According to DFT-LDA, TiCo6Si2Ge4 (P-6m2) has a volumetric mass density of 8.065 g/cm^3, an avg. NN distance rNN of 2.368 angstrom, a cell length a of 4.880 angstrom, a unit cell dimension c of 7.468 angstrom and a mean distance between the titanium site and the 20 closest atoms of 2.934 angstrom.
According to GGA-PBEsol, tetragonal InGe (I-4m2) has a volumetric mass density of 7.039 g/cm^3, an avg. NN distance rNN of 2.822 angstrom, a cell length a of 5.444 angstrom, a unit cell dimension c of 2.984 angstrom and a mean distance between the indium site and the 6 closest atoms of 2.876 angstrom.
At the GGA-PBE level, monoclinic EuZnAlP2 (Cm) shows a volumetric mass density of 5.128 g/cm^3 and an avg. NN distance rNN of 2.544 angstrom.
Measurements on CdS (hexagonal, P63mc) find a density of 4.82 g/cm³ (298 K). At the GGA-PBE level, trigonal CdS (P3m1) shows a volumetric mass density of 4.609 g/cm^3, an avg. NN distance rNN of 2.566 angstrom, a cell length a of 4.192 angstrom, a unit cell dimension c of 27.36 angstrom and a mean distance between the cadmium site and the 4 closest atoms of 2.566 angstrom.
According to GGA-PBE, GeSiC2 (P3m1) has a volumetric mass density of 4.569 g/cm^3, an avg. NN distance rNN of 1.926 angstrom, a cell length a of 3.174 angstrom, a unit cell dimension c of 15.59 angstrom and a mean distance between the germanium site and the 4 closest atoms of 1.968 angstrom.
In the lab, PtSi (Pnma) shows a density of 12.4 g/cm³ (300 K). According to GGA-PBEsol, tetragonal PtSi (P4/nmm) has a volumetric mass density of 12.93 g/cm^3, an avg. NN distance rNN of 2.423 angstrom, a cell length a of 3.403 angstrom, a unit cell dimension c of 4.947 angstrom and a mean distance between the platinum site and the 10 closest atoms of 2.695 angstrom.
According to PBE+D3(BJ), trigonal NbSnSe4 (P-3m1) has a volumetric mass density of 6.310 g/cm^3, an avg. NN distance rNN of 2.659 angstrom, a cell length a of 3.647 angstrom, a unit cell dimension c of 12.05 angstrom and a mean distance between the niobium site and the 6 closest atoms of 2.636 angstrom.
At the GGA-PBEsol level, tetragonal SrZnOsO4 (I4mm) shows a volumetric mass density of 7.546 g/cm^3, an avg. NN distance rNN of 1.981 angstrom, a cell length a of 3.779 angstrom, a unit cell dimension c of 12.55 angstrom and a mean distance between the osmium site and the 6 closest atoms of 1.947 angstrom.
In experiments on NaZnAs (P4/nmm), a = 4.176 Å. At the GGA-PBEsol level, tetragonal NaZnAs (P4/nmm) shows a volumetric mass density of 4.516 g/cm^3, an avg. NN distance rNN of 2.730 angstrom, a cell length a of 4.123 angstrom, a unit cell dimension c of 7.063 angstrom and a mean distance between the zinc site and the 4 closest atoms of 2.570 angstrom.
According to GGA-PBE, monoclinic Sc2InGaN4 (P2/m) has a volumetric mass density of 5.989 g/cm^3, an avg. NN distance rNN of 2.232 angstrom, a cell length a of 5.434 angstrom, a b-axis lattice constant of 3.219 angstrom, a unit cell dimension c of 5.566 angstrom and a lattice angle β of the conventional cell of 109.7 deg.
According to PBE+D3(BJ), rhombohedral Y3InS3Se3 (R3m) has a volumetric mass density of 4.652 g/cm^3, an avg. NN distance rNN of 2.709 angstrom, a cell length a of 4.007 angstrom, a unit cell dimension c of 55.05 angstrom and a mean distance between the yttrium site and the 6 closest atoms of 2.803 angstrom.
At the GGA-PBE level, tetragonal AuScTe2 (P4/mmm) shows a volumetric mass density of 8.899 g/cm^3, an avg. NN distance rNN of 3.118 angstrom, a cell length a of 4.925 angstrom, a unit cell dimension c of 3.825 angstrom and a mean distance between the scandium site and the 4 closest atoms of 3.117 angstrom.
At the r²SCAN level, cubic V3Sb7 (Im-3m) shows a volumetric mass density of 7.662 g/cm^3, an avg. NN distance rNN of 2.784 angstrom, a cell length a of 9.551 angstrom and a mean distance between the vanadium site and the 9 closest atoms of 2.801 angstrom.
According to GGA-PBEsol, Ru2Al3 (P63/mmc) has a volumetric mass density of 6.139 g/cm^3, an avg. NN distance rNN of 2.438 angstrom, a cell length a of 3.351 angstrom, a unit cell dimension c of 15.75 angstrom and an average Al-site bond length (first coordination sphere) of 2.466 angstrom.
At the r²SCAN level, hexagonal CaAgAs (P6_3/mmc) shows a volumetric mass density of 5.522 g/cm^3, an avg. NN distance rNN of 2.792 angstrom, a cell length a of 4.459 angstrom, a unit cell dimension c of 7.783 angstrom and a mean distance between the calcium site and the 12 closest atoms of 3.227 angstrom.
According to GGA-PBE, orthorhombic GeZnSSe (Pmm2) has a volumetric mass density of 4.872 g/cm^3, an avg. NN distance rNN of 2.481 angstrom, a cell length a of 3.910 angstrom, a b-axis lattice constant of 5.200 angstrom, a unit cell dimension c of 4.175 angstrom and a mean distance between the germanium site and the 6 closest atoms of 2.783 angstrom.